We ran GFN1-xTB (tight binding) on SnC3Si20 in P3m1 and found that its atomic volume is 19.3 A^3/atom. When a 2D form of ZnPTe3 in #12 (2-layer) is calculated with PBE+D3(BJ), the theoretical energy gap is 0.37 eV. We ran DFT-PBEsol on a neutral Mg-on-Cr antisite defect in MgCr2O4 in #227 (28 atoms per supercell, pure elements as reference) (remark: not the ground state) and found that its energy of formation is -1.75 eV. Experiment gives C (P63/mmc) a work function of 4.8 eV (film, 7 layers, Kelvin probe force microscopy in ultra-high vacuum). We ran MS2 on a sheet of graphite (C) in P63/mmc (1 layer) (remark: doubtful) and found that its vacuum work function is 4.04 eV. When As incorporated on the Ge sublattice in Si2CGe in #156 (1 of 9 replaced) is calculated with DFT-PBE, the average DOS within approximately ±0.4 eV of the Fermi level is 0.234 states/eV per atom. When L10 NiCu is calculated with DFT (LDA) (remark: doubtful: it includes the strain energy of another functional's geometry), the formation enthalpy is 0.07 eV per atom. When a neutral Ga vacancy (next to 2 As and 2 P) in Ga2Al3P3As2 in Cm (30-atom cell) is calculated with DFT-PBE (remark: doubtful: the moment doesn't fit the electron count, so bands are partly filled on this k-mesh), the total spin magnetic moment of the cell is 1.37 Bohr magnetons and the max. atomic spin moment ms is 0.192 Bohr magnetons. When Nb3Co4Al5 in #6 is calculated with SevenNet-0 (machine-learned potential), the polycrystalline shear modulus in the Voigt-Reuss-Hill approximation is 47.60 GPa, the aggregate Young's modulus Y (VRH) is 130.0 GPa and the largest normal-mode wavenumber at the simulation cell's Brillouin-zone center is 361.0 cm-1. When Co3Re in #44 is calculated with DFT-PBE, the atomic volume is 11.7 A^3/atom. When As incorporated on the S sublattice (site 1 of 2) in MoSeS in #164 (1 of 12 replaced) is calculated with SCAN (remark: doubtful: it includes the strain energy of another functional's geometry), the energy of substitution is 1.85 eV. We ran DFT-r2SCAN on a neutral Si vacancy (site 3 of 6) in Si6Ge5Sn in P1 (24-atom cell) and found that its theoretical highest occupied to lowest unoccupied eigenvalue gap is 0.000 eV. We ran DFT-PBE on N substituting for O (next to 1 Fe) in Sr2FeO3F in P4/nmm (16.7% N) (remark: doubtful) and found that its unit cell dimension c is 13.29 Å. We ran DFT-PBEsol on the CaHfO2F2(11-20) surface in #160 (7.4 Å thick) and found that its surface formation energy is 0.90 J m⁻². When Sb incorporated on the Si sublattice (site 3 of 4) in LaTi3Si4 in #6 (Sb doping level: 12.5%) is calculated with DFT-PBE, the average DOS within approximately ±0.4 eV of the Fermi level is 0.616 states/eV per atom. We ran MACE-MPA-0 (machine-learned potential) on RuCoNi in P21/m and found that its atomic volume is 12.1 A^3/atom. When Bi incorporated on the Ta sublattice in TaMoS2Se2 in #187 (1 of 4 replaced) is calculated with rVV10, the average DOS within approximately ±0.4 eV of the Fermi level is 0.237 states/eV per atom. When a neutral Mg-on-Sr antisite defect in SrMg2Bi2 in #164 (cell size N_atoms = 30) is calculated with HSE06@PBE (remark: doubtful), the theoretical maximum bandgap in the neighbourhood of the Fermi energy is 0.716 eV. When Ga2Al4P2Sb3As in #1 is calculated with DFT-PBEsol, the mixing energy relative to GaAl2PAs2 and GaAl2PSb2 in the Cm structure is 5.794 meV atom⁻¹. We ran Stillinger-Weber (force field) on the (110) surface of zinc-blende CdTe in F-43m (9.3 Å film) and found that its surface formation energy is 0.55 J m⁻². When Sn incorporated on the Mg sublattice in Mg2Ag in #139 (1 of 18 replaced) is calculated with DFT-PBEsol (remark: doubtful), the average DOS within approximately ±0.4 eV of the Fermi level is 0.278 states/eV per atom. When PtNiSi2 in #26 is calculated with PET-MAD-S 1.6 (machine-learned potential), the atomic volume is 13.4 A^3/atom. We ran DFT-PBE on Cu substituting for Zn in ScZnAlO4 in R3m (under -3% of biaxial strain in the (0001) plane (on the ordered crystal's own axes), 1 in 4) (remark: doubtful: it includes the strain energy of another functional's geometry) and found that its energy of substitution is 2.40 eV. When Ni2AlSb in #31 is calculated with DFT (LDA), the average DOS within approximately ±0.4 eV of the Fermi level is 0.346 states/eV per atom. When the (001) surface of BiS2 in C2/m (22.0 Å film) is calculated with DFT-PBEsol, the average nearest-neighbour interatomic distance is 2.439 Å, the slab thickness between the outermost nuclei is 20.73 Å and the closest atom–atom distance is 2.064 Å.